DFT results

NbIBr2Cl (space group Immm) was studied in r²SCAN+rVV10, where its volume equals 30 Å3/atom.
Within DFT-r2SCAN, Fe2Co4AlSi (space group P4/mmm) is found to have a volume of 11 Å3/atom.
Within optB86b-vdW, SnGe2As3 (space group Cm) is found to have a volume of 25 Å3/atom.
Within r²SCAN+rVV10, W3AsTe5 (space group C2/m) is found to have a volume of 25 Å3/atom.
Na2Ag2F9 (space group Cm) was studied in DFT-r2SCAN, where its volume equals 13 Å3/atom.
Within DFT-r2SCAN, Na2CrMoS4 (space group P3m1) is found to have a volume of 18 Å3/atom.
Within DFT-r2SCAN, MgSnN2 (magnesium tin nitride) (space group P4/mmm) (NM calculation) is found to have a volume of 11 Å3/atom.
MnTcI6 (space group P312) was studied in r²SCAN+U+rVV10, where its volume equals 36 Å3/atom.
Within r²SCAN+U, AlCr2WO8 (space group Imm2) is found to have a volume of 10 Å3/atom.
Within DFT-r2SCAN, CdAl2S4 (cadmium aluminum sulfide) (space group P-42c) is found to have a volume of 23 Å3/atom. When CdAl2S4 (I-4) is measured, the volume is 22.82 Å³/atom (diffraction).
Gd2LuPt2 (space group R-3) was studied in DFT-r2SCAN, where its volume equals 24 Å3/atom.
K2NpF6 (space group P-62m) was studied in DFT-r2SCAN, where its volume equals 15 Å3/atom.
Within DFT-r2SCAN, LiInHfO4 (space group Imma) is found to have a volume of 13 Å3/atom.
TlBCl4 (space group I-42m) was studied in DFT-r2SCAN, where its volume equals 29 Å3/atom.
LuThRu (space group Pnma) was studied in DFT-r2SCAN, where its volume equals 25 Å3/atom.
AgSe5 (space group C2) was studied in DFT-r2SCAN, where its volume equals 28 Å3/atom.